1. orthorhombic NbMo3Se8 in Pmm2, -1.5% uniaxial strain along [001]: PW91 average DOS within approximately ±0.4 eV of the Fermi level 0.275 states/eV per atom
2. rhombohedral Ge3Si3N8 in R3, -3% biaxial strain in the (0001) plane: GLLB-SC calculated smallest valence-to-conduction band gap at the same k-point 5.264 eV
3. hexagonal WCrSb2Cl2 in P-6m2: SCAN magnetization M 0.7 Bohr magnetons per atom
4. cubic Sn4GeC3 in P-43m: MACE-MPA-0 (machine-learned potential) mean atomic volume 19 Å3/atom
5. hexagonal Ga2NCl in P-6m2, at 2 GPa: DFT (LDA) calculated band gap 0.0 eV
6. rhombohedral Cs6OBr4 in R-3c, -2.25% biaxial strain in the (10-10) plane, other dimensions held: DFT (PBEsol) (remark: doubtful) mh* (harmonic average over directions) 5.573 m₀
7. tetragonal YSiGeNbS8 in I-4m2: DFT (r2SCAN) (remark: doubtful) CBM effective mass 0.32 m₀
8. trigonal Pb2SbCl in P3m1: PET-MAD-S 1.6 (machine-learned potential) lowest optical phonon frequency at Γ (imaginary shown as negative) 43.24 1/cm
9. Sr2ZrIrO6 in P4/mmm: SevenNet-0 (machine-learned potential) E_f -2.4 eV per atom
10. hexagonal Ta3V7Ge6 in P-62m: DFT (PBE) average DOS within approximately ±0.4 eV of the Fermi level 0.740 states/eV per atom
11. hexagonal TiMoN2 in P-6: DFT (r2SCAN) (remark: doubtful) average DOS within approximately ±0.4 eV of the Fermi level 0.208 states/eV per atom
12. orthorhombic Nb2AsP in Imm2, +3% shear strain between [010] and [100]: DFT (PBEsol) average nearest-neighbour interatomic distance 2.524 angstrom, smallest first-neighbour distance of arsenic 2.555 angstrom, first-shell As bond distance (max.) 2.621 angstrom
13. orthorhombic In3NPAs in Imm2: PET-MAD-S 1.6 (machine-learned potential) (remark: without LO-TO splitting) ω_max(Γ) 418 1/cm
14. tetragonal MgCdPb2O4 in I4mm, -0.8% biaxial strain in the (001) plane: r2SCAN+rVV10 CBM effective mass 0.38 m₀
15. tetragonal Co2Cu in I4/mcm: MACE-MPA-0 (machine-learned potential) E_f 0.4 eV per atom
16. tetragonal GaAlP2 in P-4m2, +2.4% biaxial strain in the (110) plane: PET-OMAD-S (machine-learned potential) mean atomic volume 21 Å3/atom
17. hexagonal RbSr2AsI2 in P-6m2: DFT (PBEsol) lattice parameter a 4.518 angstrom, cell parameter along the c axis 12.95 angstrom, D_calc 4.275 g/cc, average nearest-neighbour interatomic distance 3.319 angstrom
18. monoclinic In4Al2P3Sb3 in Cm, +3.6% uniaxial strain along [100]: DFT (PBE) mean atomic volume 29 Å3/atom
19. trigonal CaMn2As2 in P-3m1: DFT (PBE) calculated band gap 0.0 eV
20. tausonite (strontium titanium oxide), +1% biaxial strain in the (001) plane: GW (G₀W₀@PBE) calculated band gap 3.1 eV; vs lab value: unstrained SrTiO3 (perovskite, Pm-3m): band gap 3.25 eV (ellipsometry)
21. monoclinic TiTaNbO6 in C2/m: DFT (PBE) (remark: doubtful: it includes the strain energy of another functional's geometry) E_f -2.8 eV per atom
22. CdSnO2 in P4mm, at 2 GPa: r2SCAN+D3(BJ) mean atomic volume 16 Å3/atom
23. rhombohedral GeSi6C7 in R3m: DFT (PBE) E_f -0.2 eV per atom
24. tetragonal SrCo2As2 in I4/mmm: MS2 magnetization M 0.2 Bohr magnetons per atom